Simulation summary

r2SCAN, with independent particles run on GaAu₃Ag₂ (C2/c, no. 15) finished: extinction coefficient k of the film at 193 nm = 1.39, film refractive index at 193 nm = 1.40
r2SCAN's bands fitted to HSE06's (with spin-orbit coupling) run on ZnCu₂SiTe₄ (I4̄, no. 82), temperature: 600, bands: hse06, carriers: electrons, doping: 19 finished: SOC-included HSE06 gap of the input bands = 1.23 eV
Boltzmann transport in two models of scattering (r2SCAN's bands fitted to HSE06's, with spin-orbit coupling) run on InZnAgSe₃ (Cm, no. 8), temperature: 900, bands: hse06, doping: 19 finished: two-signed thermoelectric power at T = 900 K = -122 μV K⁻¹
r2SCAN+U run on CoMgO₂ (P2₁/m, no. 11) finished: maximum local moment m_max = 2.61 μ_B, net magnetization = 0.00 T, lowest energy among non-FM spin configurations, referenced to FM = -26 meV per magnetic atom
r2SCAN+U+rVV10 run on Cu₂PbO₂ (C2/c, no. 15) finished: density ρ = 8.28 g/cc, energy above the convex hull of competing phases = -8 meV/atom
Boltzmann equation in r2SCAN+U run on clinopyroxene CrNaGe₂O₆ finished: relative contribution of phonon coherences to the lattice thermal conductivity at 300 K (BTE, r2SCAN+U) = 12.16 %, mean fractional linewidth ⟨Γ/ω⟩ at T = 300 K from the r2SCAN+U phonon Boltzmann equation = 2.33 %
r2SCAN run on Cd₄HgS₅ (R3m, no. 160) finished: cell volume per atom = 25.5 A^3/atom
HSE06 run on Ga₄HgAs₄S (R3m, no. 160) finished: largest principal value of the lattice thermal conductivity tensor at 300 K (HSE06, phonon BTE) = 9.16 W/(m K)
Boltzmann equation in r2SCAN+rVV10 run on BiSb₃S₆ (P2₁/m, no. 11) finished: average phonon broadening relative to mode frequency at 300 K from the BTE with the r2SCAN functional = 9.28 %
PBEsol+DMFT at 600 K with no U on the anions, paramagnetic, at long wavelengths run on Ta₂Mn₄O₉ (P3̄c1, no. 165) finished: n(ω→0) from DMFT = 2.152
r2SCAN run on La₂SrTe₄ (I4̄2d, no. 122) finished: modulus of rigidity (G) = 25 GPa, E-modulus = 63 GPa
r2SCAN+U run on tricalcium tungstate (Ca₃WO₆) (R3̄, no. 148) finished: cell volume per atom = 13.9 A^3/atom [measured: Ca3WO6 (P21/c): volume 12.91 Å³/atom (diffraction)]
r2SCAN run on Ga₂MgSiN₄ (Pmn2₁, no. 31) finished: ε_elec from r2SCAN = 4.68
r2SCAN run on Sr2Pt4ZnSi3 (P-4m2) finished: E_form = -0.94 eV atom⁻¹
linear response in r2SCAN run on La4B2N5 (C2/m) finished: electron-phonon coupling parameter λel-ph = 0.25
r2SCAN run on stannite copper magnesium tin sulfide finished: modulus of rigidity (G) = 26 GPa, E-modulus = 71 GPa
r2SCAN run on Zr3Ga3C (Fd-3m) finished: r2SCAN resistivity of a square wire of width 8 nm at 300 K, including any spin-orbit correction = 159.6 μΩ-cm, τ_Drude (300 K, r2SCAN, SOC-corrected where applicable) = 7.3 fs, phonon-limited electrical resistivity at 77 K from the Ziman formula = 19.52 μΩ-cm, plasma energy ħω_p calculated with r2SCAN, including any SOC shift = 2.29 eV, phonon-limited TCR at 300 K (r2SCAN, including any SOC correction) = 0.369 % per K, resistivity anisotropy ρ_max/ρ_min (r2SCAN, with any spin-orbit correction) = 1.00
r2SCAN run on Fe5GaAl4 (P4/mmm) finished: modulus of rigidity (G) = 81 GPa, E-modulus = 205 GPa
r2SCAN run on Ir₂Zr₃Y (Pmc2₁, no. 26) finished: cell volume per atom = 21.4 A^3/atom
r2SCANh run on In₅P₃Te₃ (Pmm2, no. 25) finished: cell volume per atom = 30.2 A^3/atom
r2SCAN run on Ir₂LaGe₂ (P4/nmm, no. 129), (101)-oriented surface finished: E_vac − EF = 3.31 eV
Eliashberg theory (on r2SCAN's linear response, with PBEsol's spin-orbit correction) run on Sc3Te4 (Cmmm) finished: γ (r2SCAN, with SOC correction if any) = 7.06 mJ/(mol K²), Tc (anisotropic Eliashberg, r2SCAN, any SOC correction included) = 0.2 K, electron-phonon coupling parameter λel-ph = 0.22, Tc from the isotropic Eliashberg equations using r2SCAN with any SOC correction applied = 0.0 K, product λ⟨ω²⟩ of EPC constant and mean square phonon frequency in r2SCAN, with any SOC correction = 75 meV², electron-phonon-coupling-weighted log-average phonon energy = 16.1 meV
phonons alone in r2SCAN, at 300 K run on Ag₅Sc₄Tm (P4/mmm, no. 123), spin-orbit: if heavy finished: intrinsic (phonon-limited) resistivity ρ at 300 K = 22.32 μΩ-cm, conduction-electron mean free path at 300 K calculated with r2SCAN plus any correction for spin-orbit interaction = 5.2 nm
isotropic Eliashberg theory in r2SCAN run on Cu₂Ti₃ (P4/nmm, no. 129), spin-orbit: if heavy finished: Tc (isotropic Migdal–Eliashberg) = 0.0 K